Calculated properties

r2SCAN predicts that the (10-17) surface plane of IrBO<sub>3</sub> (R-3c) (remark: may be polar) has a surface energy of 1.8 J/m^2.
HSE06 gives AlK<sub>5</sub>O<sub>4</sub> (Pbca) a calculated band-gap energy of 3.9 eV.
r2SCAN predicts that the (120) surface plane of PtPdSe<sub>2</sub> (P4<sub>2</sub>/m) has a surface energy of 0.8 J/m^2.
r2SCAN+rVV10 gives NaSbO<sub>2</sub> (Cc) an incompressibility of 38 GPa.
HSE06 gives Cu3Ag3Sn4Si6P12 (C2) a formation energy per atom of -0.2 eV/atom.
r2SCAN, from the optical spectrum gives Al<sub>2</sub>Ni<sub>2</sub>GeSi (Pnma) an intraband plasma frequency of 5.91 eV.
r2SCAN predicts that BeAu2SiTe4 (I-4) has a density ρ of 7.12 g/cm³, an energy above the convex hull of competing phases of 76 meV per atom and a cohesion energy of 3.17 eV/atom.
r2SCAN, from the Fermi surface gives LiTi3Pd2O (Fd-3m) a direction-averaged plasma frequency of 1.82 eV.
phonons at Γ and the response to a field (r2SCAN) predicts that AlGaAg<sub>2</sub>Te<sub>4</sub> (I-4) (temperature: 600, bands: hse06, carriers: electrons, doping: 19) has an AMSET input static dielectric constant ε<sub>0</sub> of 10.8 and an effective polar optical phonon energy ħω_po of 24 meV.
r2SCAN predicts that the (111) surface plane of PtSi<sub>2</sub> (Fm-3m) has a vacuum work function of 4.5 eV.
r2SCAN with the gap of HSE06, with independent particles gives Ir<sub>4</sub>VNb<sub>2</sub>TaGe<sub>4</sub> (Pmm2) (gap: HSE06) a film thickness required to reach an optical density of 3 at 193 nm of 33 nm, a Re(ñ) of the film at 193 nm of 2.29 and a k<sub>film</sub>(193 nm) of 3.07.
HSE06 gives TeSeO<sub>4</sub> (Cc) a calculated band-gap energy of 4.2 eV.
r2SCAN gives Os<sub>7</sub>Cr<sub>2</sub>C (P-6m2) a magnetic moment of 0.0 μB per atom.
HSE06 gives Pb2ZrO6 (Cmmm) a calculated band-gap energy of 1.2 eV.
r2SCAN gives Sn<sub>3</sub>CrInZn<sub>7</sub>ON<sub>11</sub> (Pm) a formation energy per atom of -0.3 eV/atom.
PBEsol predicts that GaV<sub>6</sub>Si (Pm-3) has an average volume per atom of 13 Å^3/atom.
r2SCAN predicts that AlPt<sub>5</sub>Ti<sub>5</sub>Ge<sub>2</sub>Si<sub>2</sub> (I-4m2) (remark: the magnetic order is undecided) has a largest atom-resolved magnetic moment of 0.13 μ_B, a spontaneous magnetization of 0.03 T, a magnitude of the spin polarisation P at the Fermi energy of 4 % and an energy of the lowest non-ferromagnetic order relative to the ferromagnetic state of 1 meV per magnetic atom.
Meep, on r2SCAN+U with the gap of HSE06 gives Cu<sub>3</sub>CaO<sub>4</sub> (Pm-3n) a wire-grid extinction ratio (ER) at λ = 248 nm of 14.5 dB and a wire-grid transmission for the passed polarisation at 248 nm of 58 %.
HSE06 gives Cd<sub>7</sub>MgTe<sub>16</sub> (P-4) a calculated band-gap energy of 1.5 eV.
r2SCAN gives Hf<sub>2</sub>BiPrO<sub>7</sub> (Cc) a density ρ of 8.61 g/cm³ and an energy above the convex hull of competing phases of -2 meV per atom.
PBEsol gives Pd5Au2O8 (P41212) an average volume per atom of 13 Å^3/atom.
HSE06 gives Ti<sub>2</sub>TeO<sub>6</sub> (Pbcn) a magnetic moment of 0.0 μB per atom.
PBEsol predicts that the (130) surface plane of Zn<sub>3</sub>Pt<sub>3</sub>TiHf<sub>2</sub> (Cmcm) has a surface energy of 1.8 J/m^2.
r2SCAN predicts that the (01-11) surface plane of Zn<sub>17</sub>Y<sub>2</sub> (R-3m) has a surface energy of 1.3 J/m^2.
r2SCAN+rVV10 gives DySF (P4/nmm) (remark: 4f levels left out) a calculated band-gap energy of 1.6 eV.
HSE06 predicts that Ga<sub>2</sub>In<sub>2</sub>Tl<sub>2</sub>Te<sub>9</sub> (P-4) has a calculated smallest direct band-gap energy E<sub>g</sub>,dir of 1.49 eV.
r2SCAN gives delafossite CuTaN2 (R-3m) an average volume per atom of 12 Å^3/atom. In experiments on it, the volume is 12.38 Å³/atom (293 K, diffraction).
G0W0@r2SCAN predicts that Hf<sub>3</sub>ScC<sub>4</sub> (R-3m) (start: r²SCAN) has an inelastic lifetime τ of 2 eV electrons in the G0W0 approximation of 13.1 fs, a G0W0 electron inelastic mean free path at 2 eV of 11.9 nm, a G0W0 quasiparticle lifetime of holes 2 eV below the Fermi level of 4.3 fs, a hole IMFP at 2 eV (G0W0) of 0.9 nm and a G0W0 electron inelastic mean free path at 5 eV of 2.8 nm.
r2SCANh gives Lu2W3O12 (Pba2) a formation energy per atom of -2.8 eV/atom.
r2SCAN predicts that Be<sub>3</sub>Ni<sub>2</sub>Co (P-3m1) has a r2SCAN resistivity of a square wire of width 8 nm at room temperature of 16.6 μΩ·cm.
strained cells' stresses (r2SCAN+rVV10) predicts that Cd2ZnSe3 (Imm2) has an input longitudinal modulus for the AMSET calculation of 82 GPa.
r2SCAN+rVV10 gives In<sub>4</sub>As<sub>3</sub>Te (I-42m) a plasma frequency along the a axis of 3.65 eV, an intraband plasma frequency for b-axis polarisation of 3.65 eV, a c-axis plasma energy ħω_p of 3.28 eV and a ħω_p (largest principal component) of 3.65 eV.